Calculations on Al₄TaNb [#74] with MACE-MPA-0 (machine-learned potential) yield a G_VRH of 69.23 GPa, a VRH Young's modulus of 180.2 GPa, a Poisson's ratio from the Hill-averaged bulk and shear moduli of 0.302, a longitudinal acoustic velocity (polycrystalline average) of 6.095 km/s, a polycrystalline transverse sound velocity of 3.247 km/s and a Debye temperature ΘD from the average sound velocity of 427.8 K. Calculations on CoPtMo₂ [#156] with DFT (PBEsol) yield a total magnetic moment per atom of 0.16 μ_B/atom. Calculations on a sheet of Y2C2IBr (+1.5% uniaxial strain in its plane, at right angles to a shortest lattice vector) with DFT (PBE) (remark: doubtful) yield a work function φ of 4.59 eV. Calculations on HfTi2V2N5 [R3m] (+1.6% biaxial strain in the (0001) plane) with DFT (PBE) yield a volume of 9.8 Å3/atom. With DFT (r2SCAN), we obtain for anatase HfO2 [I41/amd] a volume of 14.0 Å3/atom. In the lab, HfO2 (P21/c) shows a volume of 11.53 Å³/atom (diffraction). Calculations on Zn₅Cd₂MgTe₈ [#156] with DFT (PBEsol) yield a computed minimum direct band gap of 0.780 eV. With DFT (PBE), we obtain for ScCuSe₂ [#122] a density of 4.466 g/cc, a mean nearest-neighbor separation of 2.496 Å, a unit-cell edge length a of 5.770 Å, a c of 11.90 Å and an average Sc-site bond length (4 nearest neighbors) of 2.588 Å. When ScCuSe2 (trigonal, P-3) is measured, the density is 5.39 g/cm³ (X-ray). Calculations on Hf3ZrC2N2 [I4/mmm] (-0.75% biaxial strain in the (001) plane) with DFT (r2SCAN) yield a unit-cell edge length a of 4.559 Å, a c of 9.205 Å, a density of 11.78 g/cc, a mean nearest-neighbor separation of 2.278 Å, a smallest first-neighbour distance of carbon of 2.277 Å and a maximum distance from C to its first-shell neighbors of 2.326 Å. With DFT (r2SCAN), we obtain for Fe₄NiMgO₈ [#160] a unit-cell edge length a of 5.971 Å, a c of 14.50 Å, a density of 4.834 g/cc, a mean nearest-neighbor separation of 1.954 Å, a smallest first-neighbour distance of oxygen of 1.911 Å and a maximum distance from O to its first-shell neighbors of 2.080 Å. With GW (G0W0 from LDA), we obtain for wurtzite CuCl [#186] (-1% biaxial strain in the (0001) plane) a computed electronic band gap of 1.58 eV. In the lab, unstrained CuCl (F-43m) shows a band gap of 3.4 eV. Calculations on Cu₂HN [#160] with DFT (PBE) yield a lowest zone-center optical phonon frequency (negative if imaginary) of -517.8 cm-1. Calculations on Al₃Pt₂Ti [#164] with MACE-MPA-0 (machine-learned potential) yield a volume of 15.6 Å3/atom. Calculations on H₄FePtO₄ [#10] with rVV10 yield a volume of 9.1 Å3/atom. With MACE-MPA-0+D3(BJ) (machine-learned potential), we obtain for AlGaLi₂O₄ [#7] (+1% biaxial strain in the (001) plane) an E_strain of 1.163 meV per atom and an average of the two in-plane principal stresses (tension taken as positive) of 1.747 GPa. Calculations on TaO [#221] with DFT (r2SCAN) yield a Poisson's ratio from the Hill-averaged bulk and shear moduli of 0.239, a longitudinal acoustic velocity (polycrystalline average) of 6.294 km/s, a polycrystalline transverse sound velocity of 3.687 km/s and a Debye temperature ΘD from the average sound velocity of 525.5 K. With DFT (PBE), we obtain for AlGaSc₂O₆ [#146] (on the lattice of Sc2InAlO6) a bulk modulus of 102 GPa.